Simulation summary

triclinic TaW (P-1, No. 2), (100)-oriented surface, 10.5-Å-thick slab; DFT-LDA; E_vac − EF 4.19 eV
tetragonal YZrCo2 (P4/mmm, No. 123), Ca dopant on an Y site (Ca_Y), 1/8 substitution; PBEsol+DMFT; highest long-lived on-site d-electron moment in the paramagnetic (PM) phase 0.486 μB; largest instantaneous d-shell moment m_inst 1.501 μB
Pd5Ag (P4/mmm), (101) surface, 10.7 Å film; hybrid DFT (HSE06); near-Fermi-level density of states (DOS, window half-width ≈ 0.2 eV) 0.866 states/eV per atom
MgV2O4 (I41/amd), Ta substituting for V, 1 in 8; DFT (PBEsol); near-Fermi-level density of states (DOS, window half-width ≈ 0.4 eV) 0.482 states/eV per atom; DOS spin polarization near EF 4.85 %; net spin magnetization integrated over the cell 1.601 μB; max. atomic spin moment ms 1.815 μB
orthorhombic LuCuO3 (Pnma, No. 62), (100)-oriented surface, 9.1-Å-thick slab; DFT (r2SCAN); surface energy per unit area 1.21 J m-2
hexagonal tungsten carbide, Sc dopant on a W site (Sc_W), 1/18 substitution; BEEF-vdW; substitution energy 1.69 eV
trigonal LaInAl (P31m, No. 157); DFT (PBEsol); near-Fermi-level density of states (DOS, window half-width ≈ 0.4 eV) 0.636 states/eV per atom
orthorhombic IrCuAl2 (Cmme, No. 67), (110)-oriented surface, 4.3-Å-thick slab; rev-vdW-DF2; E_vac − EF 4.97 eV
HfGeN2O (Cm), Si substituting for N (next to 2 Ge and 1 Hf), 1 in 14; DFT (PBEsol) (remark: doubtful: it relaxed to a cell whose proportions differ from the given one's by over 8%); theoretical widest gap in the density of states around EF 0.821 eV; theoretical E_gap (HOMO-LUMO) 0.821 eV
hexagonal PdGaO2 (P63/mmc, No. 194), neutral missing Ga atom (V_Ga), calculated in a cell of 32 atoms; MS-PBEl; near-Fermi-level density of states (DOS, window half-width ≈ 0.4 eV) 0.436 states/eV per atom
tetragonal ScFe4Si2 (P42/mnm, No. 136), neutral missing Si atom (V_Si), 28-atom host supercell, chemical potentials taken from the elemental phases; SevenNet-0 (machine-learned potential); defect formation enthalpy ΔHf 2.66 eV
ScBiS2 (C2/c), (010) surface, 5.5 Å film; r2SCAN+SOC (remark: doubtful: it includes the strain energy of another functional's geometry); surface energy per unit area 0.61 J m-2
orthorhombic CaSc2SiN4 (Cmcm, No. 63); HISS; theoretical widest gap in the density of states around EF 2.802 eV; theoretical E_gap (HOMO-LUMO) 2.802 eV
tetragonal Cd3Zn2Te5 (I-4m2, No. 119); r2SCAN+D3(BJ)-ATM; theoretical band gap 1.27 eV; vs lab value: Zn0.40Cd0.60Te (alloy, F-43m): band gap = 1.84 eV (film, 4.5 K, exciton photoluminescence plus binding energy)
orthorhombic LaSeCl (Pnma, No. 62), (100)-oriented surface, 15.0-Å-thick slab; HISS; theoretical band gap 2.30 eV
La2Ni2In (P4/mbm), (100) surface, 7.5 Å film; PET-MAD-S 1.6 (machine-learned potential); surface energy per unit area 1.03 J m-2